DFT results

K₃Al₂SbTe₃ [C2, #5] / HSE06+D3 / E_form -0.82 eV atom⁻¹
TlReTcO₈ [P1̄, #2] / r2SCAN+rVV10 / bulk modulus B 17 GPa
Ag₃Ge₂Si₃P₆ (111) surface [I4̄3m, #217] / DFT (r2SCAN) (remark: may be polar) / specific surface energy 1.08 J m-2
WMoO₆ [P2₁/c, #14] / r2SCAN+U / net magnetic moment μ 0.00 Bohr magnetons per atom
ScTaMnCo₃ [R3m, #160] / the RPA on formation and cohesion (on r2SCAN's orbitals) (remark: from α-Mn and ferromagnetic hcp Co) / random-phase-approximation (RPA) formation energy -0.16 eV atom⁻¹
Sr₉Ti₆O₂₀(O₂) [P2/m, #10] / r2SCAN+U / net magnetic moment μ 0.00 Bohr magnetons per atom
SrBON [P-1] / hybrid DFT (HSE06) / average volume per atom 12.8 Å^3/atom; vs experiment: SrBON (P21/c): volume = 12.76 Å³/atom (diffraction)
Mg₂As₂O₇ [C2/c, #15] / DFT (r2SCAN) / bulk modulus B 111 GPa
Cs₅SbO₅ [Pna2₁, #33] / DFT (r2SCAN) / net magnetic moment μ 0.00 Bohr magnetons per atom
CaYAlO₄ (100) surface [I4mm, #107] / G0W0@r2SCAN, with the vacuum from r2SCAN (remark: about 0.7 eV more on a face of like energy) / G₀W₀ ionization energy (IE) of the lowest-energy facet 6.46 eV / EA (G0W0, most stable surface) 0.37 eV
BiRhSe [P2₁3, #198] / r2SCAN+rVV10 / bulk modulus B 117 GPa
TiO₂ [P4₁2₁2, #92] / DFT (r2SCAN) / E_form -3.13 eV atom⁻¹; vs experiment: TiO2 (phase not stated): formation enthalpy = -944.7 kJ/mol (298 K)
BaBeSiO₂F₄ [P2₁, #4] / DFT (r2SCAN) / E_form -3.59 eV atom⁻¹
Cd₅Sn₃Ge₂N₁₀ [I4̄, #82] / the study of doping limits (r2SCAN, against HSE06's band edges) / E_pin(p-type) − E_VBM 1.46 eV / n-type doping limit below the conduction band minimum -1.97 eV
NaLi₄H₅ [R3̄m, #166] / hybrid DFT (HSE06) / theoretical band gap 4.51 eV
Ca₃Hf₂O₇ [Cmc2₁, #36] / hybrid DFT (HSE06) / theoretical minimum direct band gap 6.26 eV / theoretical band gap including spin-orbit coupling 6.14 eV
Ca₅V₃O₁₃ [P6̄, #174] / r2SCAN+rVV10 / average volume per atom 13.8 Å^3/atom
Th₄Ge₃ (411) surface [I4̄3d, #220] / DFT (r2SCAN) / specific surface energy 1.34 J m-2
TlLuCl₆ [R3̄, #148] / DFT (r2SCAN) / average volume per atom 26.5 Å^3/atom
Re2Si3 [I4/mmm], (001) surface / DFT (r2SCAN) / specific surface energy 1.71 J m-2
NiCoO2 [R-3m] / DFT (r2SCAN) / G 83 GPa / Young's modulus (Y) 220 GPa
CuAlO2 [P41212], (101) surface / DFT (r2SCAN) / specific surface energy 1.18 J m-2
CaMgMo6S8 [P1] / DFT (r2SCAN) / average volume per atom 18.8 Å^3/atom
Zn₂Ge₃O₈ [P4₃32, #212] / an optimally tuned hybrid (PBE-based, with a spin-orbit correction) / theoretical direct–fundamental bandgap difference (optimally tuned hybrid functional) 0.05 eV
GeMoO4 [Cmmm], (010) surface / r2SCAN+U / specific surface energy 1.21 J m-2
Tl₇MoP₈O₁₆F₁₆ [C2/m, #12] / r2SCAN+rVV10 / G 7 GPa / Young's modulus (Y) 19 GPa
Cu₂InAlSe₂S₂ [P1, #1] / DFT (r2SCAN) / bulk modulus B 73 GPa
MgGa₂GeN₄ [Pmn2₁, #31] / DD-RSH-CAM with spin-orbit coupling / theoretical lowest direct band-to-band transition energy minus band gap in DD-RSH-CAM 0.00 eV
V₁₇S₃₂ [R3m, #160] / DFT (r2SCAN) / net magnetic moment μ 0.18 Bohr magnetons per atom
Th₃ZrNi₄Sn₄ [P4̄3m, #215] / r2SCAN+rVV10 / average volume per atom 22.2 Å^3/atom
Be₃AlPON₄ [P2₁, #4] / r2SCAN+rVV10 / ρ 3.23 g cm⁻³ / energy relative to competing phases 4 meV per atom / cohesive energy (E_coh) 5.77 eV atom⁻¹
CaMnO₂ [R3̄m, #166] / r2SCAN+U / G 67 GPa / Young's modulus (Y) 172 GPa